Calculated properties

Within HSE06, the Sr$_2$GdO$_4$(100) surface in Pbam (t$_{film}$ = 6.1 Å) (remark: doubtful: the cells may be in different spin or electronic states, so their differences needn't come from the stated change) is found to have a calculated VBM–CBM gap of 0.46 eV. Nb4SbSe8 in F-43m was studied in HISS, where its calculated VBM–CBM gap equals 0.00 eV. Within LDA, the ordered PbS$_{0.2}$Te$_{0.8}$(110) surface in C2/m (t$_{film}$ = 8.5 Å) is found to have a calculated VBM–CBM gap of 0.87 eV. the BaPdNiZn(11-20) surface in R3m (t$_{film}$ = 6.5 Å) was studied in HSE06, where its calculated VBM–CBM gap equals 0.00 eV. Within HSE06, coesite (silica) in C2/c is found to have a calculated VBM–CBM gap of 7.72 eV. In experiments on SiO2 (phase not stated), the band gap is 9.0 eV (indirect). La$_2$Mn$_2$O$_3$Se$_2$ in I4/mmm was studied in r2SCAN (remark: not the ground state), where its calculated VBM–CBM gap equals 0.77 eV. In experiments on it, the optical gap is 1.56 eV (single crystal, dark exciton). ordered BaZn$_{0.25}$Cd$_{0.75}$OS in Cm was studied in GW (G0W0@PBEsol), where its calculated VBM–CBM gap equals 3.03 eV. Within r2SCAN, the (001) surface of YZr4N4 in I4/m (6.8 Å film) is found to have a calculated VBM–CBM gap of 0.00 eV. Within rev-vdW-DF2, Ag$_2$TeCl$_6$ in R-3 is found to have a calculated VBM–CBM gap of 2.31 eV. the niobium tetratelluride(100) surface in P4/mcc (t$_{film}$ = 13.0 Å) was studied in HSE06, where its calculated VBM–CBM gap equals 0.00 eV. When bulk NbTe4 (P4/mcc) is measured, the band gap is 0 eV (metallic, no gap). Within HSEsol, a (110) film of Y3Zn2Ga (about 8 Å thick, with In for the outermost Ga) is found to have a calculated VBM–CBM gap of 0.00 eV. CaPd2GaGe in P4/nmm was studied in r²SCAN+rVV10+SOC, where its calculated VBM–CBM gap equals 0.00 eV. Within HISS, the Sr$_5$N$_2$S$_2$(010) surface in C2/m (t$_{film}$ = 7.3 Å) is found to have a calculated VBM–CBM gap of 1.65 eV. The (11-20) surface of BaSrNCl in R3m (7.9 Å film) was studied in PBEsol, where its calculated VBM–CBM gap equals 1.02 eV. LiSnBr$_3$ in Cmc2$_1$ was studied in HSE12, where its calculated VBM–CBM gap equals 3.82 eV. the FeZn$_2$(001) surface in Cmcm (t$_{film}$ = 10.5 Å) was studied in HISS, where its calculated VBM–CBM gap equals 0.00 eV.